DFT results

We ran PET-MAD-S 1.6 (machine-learned potential) on orthorhombic sodium fluoborate and found that its volume is 12 Å³ per atom. Experimentally, it has a volume of 12.11 Å³/atom (diffraction).

When Al₃Pd₂Hf₃ in P-62m, No. 189 is calculated with HSE12s, the calculated band gap is 0.0 eV.

We ran HSE03 on Mo₂S₂SeTe in P3m1, No. 156 and found that its calculated band gap is 0.8 eV.

When Mg₄RbAs₃ in P4/mmm, No. 123 is calculated with GGA-PBEsol, the lowest optical phonon at the zone centre (negative if imaginary) is 39.28 cm⁻¹.